{"compound": "trigonal Hf2TiN3", "space_group": "P-3m1", "method": "r2SCAN", "formation energy [eV per atom]": -1.88}
{"compound": "Zn2ScTi2TaO10", "space_group": "Pbcm", "method": "HSE06", "calculated band gap [eV]": 4.21}
{"compound": "rhombohedral K4AgAsSe", "space_group": "R3m", "method": "r2SCAN+rVV10", "shear modulus [GPa]": 8, "Young's modulus [GPa]": 22}
{"compound": "KNa5As2", "space_group": "Immm", "system": "(011) surface", "method": "r2SCAN+rVV10", "surface energy [J/m²]": 0.36}
{"compound": "HoTaO4", "space_group": "C2/c", "method": "r2SCAN", "density [g/cm³]": 9.39, "energy above competing phases [meV/atom]": -66}
{"compound": "orthorhombic BaCuScSe3", "space_group": "Cmcm", "method": "r2SCAN", "density [g/cm³]": 5.54, "energy above competing phases [meV/atom]": -57, "cohesive energy [eV/atom]": 4.66}
{"compound": "orthorhombic La5Tl2", "space_group": "Pnma", "system": "(011) surface plane", "method": "r2SCAN", "adsorption energy of whole CH4 in r2SCAN [eV]": -0.20}
{"compound": "Cr3Al2C", "space_group": "P4132", "method": "HSE06", "volume [Å³ per atom]": 12.8}
{"compound": "trigonal Mg2SnI6", "space_group": "P-31m", "system": "(0001) surface plane", "method": "r2SCAN+rVV10", "surface energy [J/m²]": 0.10}
{"compound": "hexagonal KTiW3Si8N16", "space_group": "P63/mmc", "system": "(0001) surface plane", "method": "r2SCAN", "work function [eV]": 0.88}
{"compound": "triclinic CeBN2", "space_group": "P-1", "method": "r2SCAN", "volume [Å³ per atom]": 12.3, "experiment": "volume 12.31 Å³/atom (diffraction)"}
{"compound": "β-manganese dioxide", "method": "r2SCAN+U", "largest atomic moment [μB]": 2.52, "magnetisation [T]": 0.00, "lead of parallel spins over the best other order [meV per magnetic atom]": -31, "experiment": "ordered moment 2.34 μB (for Mn)"}
{"compound": "tetragonal La32Sn23", "space_group": "I-4", "method": "r2SCAN", "net magnetic moment [μB per atom]": 0.00}
{"compound": "K2Si3O7", "space_group": "Cmc21", "method": "r2SCAN", "volume [Å³ per atom]": 16.3}
{"compound": "orthorhombic SmIrIn", "space_group": "Pnma", "method": "r2SCAN", "remark": "4f moments left out", "net magnetic moment [μB per atom]": 0.00}
{"compound": "orthorhombic Sc2SeS2", "space_group": "Immm", "method": "r2SCAN", "shear modulus [GPa]": 38, "Young's modulus [GPa]": 94}
{"compound": "rhombohedral Ni5Al3Si5", "space_group": "R3m", "method": "r2SCAN", "density [g/cm³]": 5.17, "cohesive energy [eV/atom]": 4.91, "states at Fermi level [per eV per atom]": 0.157}
{"compound": "monoclinic Li2MgSiTe4", "space_group": "Pc", "method": "r2SCAN", "shear modulus [GPa]": 11, "Young's modulus [GPa]": 30}
{"compound": "orthorhombic Ca23HfSn4O32", "space_group": "Amm2", "system": "(100) surface plane", "method": "r2SCAN", "surface energy [J/m²]": 0.69}
{"compound": "monoclinic Pd21PtGe8Te6", "space_group": "Cm", "system": "(001) surface plane", "method": "r2SCAN", "surface energy [J/m²]": 0.38}
{"compound": "rhombohedral Li2LaBiTe", "space_group": "R-3m", "method": "r2SCAN+D4", "bulk modulus [GPa]": 21}
{"compound": "Pt8Zn", "space_group": "P-3m1", "method": "r2SCAN", "volume [Å³ per atom]": 15.1}
{"compound": "tetragonal vanadia (V2O5)", "space_group": "P4/n", "system": "(001) surface plane", "method": "r2SCAN+D4", "surface energy [J/m²]": 0.25}
{"compound": "SrLaCuS3", "space_group": "Pnma", "system": "(100) surface", "method": "r2SCAN", "surface energy [J/m²]": 0.75}